DFT results

* trigonal ordered In0.5Al0.5N (#156), +0.8% biaxial strain parallel to (0001): r2SCAN calculated band gap 1.40 eV [observed: In0.5Al0.5N (alloy, wurtzite, P63mc): optical gap = 2.56 eV (film, sputtered on sapphire, degenerate n-type 10^20-10^21 cm-3, Burstein-Moss shifted)]
* cubic GaAu2Hf (#225): PET-OMAD-S (machine-learned potential) formation energy -0.43 eV per atom
* TiNbCu2 (P-6m2): WC density of states within about 0.2 eV of the Fermi level 1.046 states/eV per atom
* rhombohedral ordered Ga0.5Sc0.5N (#160): mBJ calculated band gap 3.43 eV
* tetragonal lanthanum aluminum germanide (#109), +1.2% biaxial strain parallel to (001): revPBE energy relative to the unstrained cell 2.376 meV/atom, mean in-plane stress, positive in tension 1.217 GPa
* CaF2 (Fm-3m), at 20 GPa: GLLB-SC calculated smallest direct gap 14.31 eV [observed: CaF2 (Fm-3m) at ambient pressure: smallest direct gap = 12.1 eV (far-UV reflectance)]
* rock salt scandium nitride: PBEsol volume 11.2 Å³ per atom [observed: volume = 10.94 Å³/atom (diffraction)]
* half-Heusler ScNiBi (F-43m): WC volume 19.6 Å³ per atom